We ran rev-vdW-DF2 on tetragonal MgInBr2Cl (P4/mmm) and found that its V/N is 27.7 A^3/atom. When tetragonal hafnium silicide Hf2Si (I4/mcm) ((001)-plane biaxial strain: -1.2%) is calculated with HSE06 (remark: without LO-TO splitting), the highest Γ-point phonon frequency is 360 1/cm. We ran LDA on SnSi3 (Cmcm) (-3% biaxial strain in the (001) plane, other dimensions held) and found that its DOS near EF (about ±0.2 eV) is 0.111 states/eV per atom, its E_strained − E_unstrained is 25.92 meV per atom and its average in-plane stress (tensile positive) is -6.511 GPa. When tetragonal intermetallic LiAgAl2 (P4/mmm) is calculated with SCAN, the DOS near EF (about ±0.2 eV) is 0.297 states/eV per atom and the average vF is 7.325 10⁵ m/s. We ran mBJ on orthorhombic cadmium phosphide CdP2 (Pna2_1) ((001)-plane biaxial strain: +2.4%) and found that its computed direct band gap is 2.397 eV. Experimentally, unstrained CdP2 (P43212) has a band gap of 2.02 eV (single crystal, 293 K). When trigonal TaWSe2Te2 (P3m1) is calculated with HSE06, the DOS near EF (about ±0.2 eV) is 0.391 states/eV per atom. We ran HSE06 on WCu2 (I4/mmm) and found that its lowest zone-center optical phonon frequency (negative if imaginary) is 138.7 1/cm. When triclinic Al2Sn2Si2O11 (P-1) is calculated with SevenNet-0+D3(BJ) (machine-learned potential), the ΔHf is -2.36 eV/atom. We ran LDA on orthorhombic ordered Sr0.5Ca0.5Ir2Ge2 (Cmmm) and found that its ΔHf is -0.67 eV/atom. We ran WC on tetragonal intermetallic BaMgAg (P4/nmm) and found that its ΔHf is -0.21 eV/atom. When trigonal intermetallic Y3Ag2Al (P-3m1) is calculated with PET-OMAD-S (machine-learned potential) (remark: without LO-TO splitting), the highest Γ-point phonon frequency is 245 1/cm. When wurtzite BP is calculated with DD-r2SCANH, the computed E_gap is 1.74 eV. Experimentally, BP (phase not stated) has a band gap of 2.1 eV (indirect, approximate).